DFT results

tetragonal Ga2SiS5 (I-42d, #122) was studied in r2SCAN+rVV10, where its volume equals 21.1 Å³ per atom.
orthorhombic FeMoF6 (Imma, #74) was studied in r2SCAN+U (remark: the magnetic order is undecided), where its largest atomic moment equals 4.09 μB, its magnetisation equals 0.15 T and its lead of parallel spins over the best other order equals -55.6 meV per magnetic atom.
CoNi2Cu2 (R-3m) (double counting: fixed, bands: pbesol, kelvin: 300) was studied in PBEsol+DMFT at 300 K with a fixed double counting, where its magnetic ions' share of the states at the poorer edge of the gap by DMFT, taken as 0 if there is no gap or a wide band sets it equals 0.00 %.
Within r2SCAN+U, monoclinic ZrV2O6 (C2/m, #12) is found to have a formation energy of -2.88 eV per atom.
triclinic Cu3VO6 (P-1, #2) was studied in r²SCAN, where its theoretical band gap equals 0.57 eV.
Within r2SCAN+U, Cu3VO4 (I-42m) is found to have a theoretical band gap of 0.41 eV. In experiments on it, the optical gap is 1.17 eV (roughly, at an unstated temperature, by diffuse reflectance, on a powder).
tetragonal CoTeO4 (I41md, #109) was studied in r2SCAN+U, where its formation energy equals -1.22 eV per atom.
Within r2SCAN+U, tetragonal CaMnTc2O6 (P42/nmc, #137) is found to have a largest atomic moment of 4.13 μB, a magnetisation of 0.00 T and a lead of parallel spins over the best other order of -181 meV per magnetic atom.